Computed values

Compound; Symmetry; Case; Theory; Remark; Result; expt.
tetragonal ordered Hf0.5Ti0.5V2H4; I-4; -; LAK; -; near-Fermi-level density of states (DOS, window half-width ≈ 0.4 eV) 0.441 states/eV per atom; -
(110) chalcopyrite magnesium silicon nitride surface; -; d_slab = 6.5 Å; HSE06@PBE; -; computed lowest direct bandgap 3.891 eV; MgSiN2 (Pna21): smallest direct gap 6.35 eV (film, optical transmittance)
(100) FeB-type titanium monosilicide surface; -; d_slab = 9.7 Å; PBE; doubtful: it includes the strain energy of another functional's geometry; specific surface energy 2.4 J/m2; -
orthorhombic LiBiCl2Br2; Cmmm; -; r²SCAN+rVV10; without LO-TO splitting; ω_max(Γ) 269 1/cm; -
BiSeI; Pnma; (010) surface, 8.5 Å film; r2SCAN; -; IP 6.1 eV; BiSeI (Pnma): ionisation energy 6.3 eV (approximate, BiOI contamination on sample surface)
gallium phosphide; -; -; r2SCAN; -; mean atomic volume 20 Å3/atom; volume 20.24 Å³/atom (diffraction)
hexagonal ordered W0.5Mo0.5SSe; P-6m2; scandium at the tungsten position (Sc_W), substitution level 1/4; PBE+D3(BJ); -; "a-axis lattice constant 3.269 angstrom; lattice parameter c 12.26 angstrom; mean dopant-site bond length (CN = 6) 2.499 angstrom; change in average atomic volume 1.992 %"; -
cubic strontium gallium vanadium oxide (Sr2GaVO6); Fm-3m; neutral vacancy on the vanadium sublattice (v_V), 40-atom simulation cell; LDA; doubtful: the moment doesn't fit the electron count, so bands are partly filled on this k-mesh; "total magnetic moment per cell 4.321 μ_B; maximum atom-resolved spin moment 0.380 μ_B"; -
(110) monoclinic calcium bromide chloride surface; P2/m; d_slab = 14.2 Å; PBEsol; -; EA 2.4 eV; -
rhombohedral ordered InP0.5As0.5; R3m; lead at the indium position (Pb_In) (next to 3 As and 1 P), +3% equibiaxial strain in (0001) ∥ cubic {111}, replacing 1 in every 14; PBE; doubtful; substitution energy 0.9 eV; -
D019 MgCd3; P63/mmc; Hg substituting for Cd, 1 in 18; PET-MAD-S 1.6 (machine-learned potential); -; substitution energy 0.0 eV; -
Ge3Si2C; P3m1; neutral C vacancy, 24-atom cell, from the pure elements; LAK; doubtful: it includes the strain energy of another functional's geometry; ΔEf -1.9 eV; -